Formula, Symmetry, Case, measured, Functional, Remark, Highest phonon wavenumber at q = 0 (without LO–TO splitting) [cm^-1]
Zr3RuZn2, P4/mmm, -, -, PET-OMat-S (machine-learned potential), without LO-TO splitting, 215
CaPtP, I41md, -, -, GGA-PBEsol, without LO-TO splitting, 374
hexagonal LiO, P63/mmc, +3% shear strain between [0001] and [11-20], "unstrained LiO (P63/mmc): highest zone-centre phonon = 790 cm⁻¹ (powder, Raman)", GGA-PBEsol, without LO-TO splitting, 825
Be2MgCdSe4, I-4, -, -, PET-OMat-S (machine-learned potential), without LO-TO splitting, 487
Hg2Al, Cmmm, -, -, r²SCAN, without LO-TO splitting, 164
Ca2AuPd, P4/mmm, -, -, HISS+SOC, without LO-TO splitting, 202
MgMoO4 (magnesium molybdate), I41/a, -, -, PET-MAD-S 1.6 (machine-learned potential), without LO-TO splitting, 855
Pd2B, Pnnm, +2% uniaxial strain along [001], -, r²SCAN, without LO-TO splitting, 562